Calculated properties

crystal	space group	case	functional	remark	largest single-site spin moment (m_max) [μB]	measured
O3-potassium chromium disulfide(112̄0) surface	-	film 5.4 angstroms in thickness	DFT (PBEsol)	-	2.757	-
Fe₂AsPTe₆	-	freestanding sheet	DFT (PBE)	-	0.074	-
FeTaO₄ (iron(III) tantalate)	P2₁/c, #14	(001) facet, film 10.2 angstroms in thickness	DFT (r2SCAN)	not the ground state	4.151	-
α-copper metavanadate	P1̄, #2	-	vdW-DF-C09	-	0.091	CuV2O6 (triclinic, P-1): ordered moment 0.72 μB (for Cu, 0 K, powder neutron diffraction with NMR extrapolation)
CrTaO₄ (chromium tantalate)	Pmn2₁, #31	-	hybrid DFT (HSE06)	-	2.373	-
Bi2SO5	Aem2	Sn substituting for Bi (8-fold site), 1 in 8	PBE+D3(BJ)	doubtful	0.136	-
VMoO₅ (vanadyl molybdate)	P4/n, #85	freestanding sheet, 1 layer thick	rVV10	-	0.554	-
GeNi2O4	Fd-3m	-	DFT (PBEsol)	-	1.548	ordered moment 2.2 μB (spinel, for Ni, neutron diffraction)
MgNiO2	R-3m	(11-20) surface, 7.4 Å film	DFT (PBEsol)	-	1.475	-
ZrTiO4	P2/c	neutral Zr vacancy, 36-atom cell	DFT (PBEsol)	doubtful	0.505	-
Si4N4SeO	Cm	neutral N interstitial, 30-atom cell	DFT (PBEsol)	doubtful	0.506	-
ZrO₂ (zirconia)	P4₂/nmc, #137	Ta(Zr), 12.5% Ta doping	DFT (PBEsol)	doubtful	0.533	-
AgCrS₂ (silver chromium disulfide)	R3m, #160	(112̄0) facet, film 5.3 angstroms in thickness	DFT (PBE)	-	2.756	-
ilmenite-type cobalt titanate	-	-	DFT (PBEsol)	-	2.534	ordered moment 3.08 μB (for Co, at 1.5 K, by neutron diffraction, on a powder)
LaBi2FeO6	R3	-	DFT (PBEsol)	-	3.922	-
Cr₂SiO₄ (chromium(II) orthosilicate)	Fdd2, #43	-	DFT (PBEsol)	-	3.509	-